Simulation summary

D022 TaAl3; PBEsol+SOC; cell volume per atom 16 Å³ per atom; vs experiment: volume = 15.75 Å³/atom (293 K, diffraction)
TaTiNb4Si4 [P4/m, tetragonal], -0.5% biaxial strain parallel to (001); HSE03; cell volume per atom 15 Å³ per atom
Na4RaP2 [R-3m, rhombohedral], under uniaxial strain of -3% in the [1-100] direction; r2SCAN+D3(BJ)+SOC; cell volume per atom 25 Å³ per atom
TiRuRhGe [F-43m, cubic]; vdW-DF2; cell volume per atom 15 Å³ per atom
Ba4Pt4ZnCd3 [Imm2, orthorhombic]; BEEF-vdW; cell volume per atom 29 Å³ per atom
VPtGa [P6_3/mmc, hexagonal]; MS0 (remark: not the ground state; doubtful); cell volume per atom 14 Å³ per atom
NaScAg2Cl6 [R3, rhombohedral]; DFT (PBEsol); cell volume per atom 23 Å³ per atom
CdPbTe2 [R-3m]; DFT-LDA; cell volume per atom 29 Å³ per atom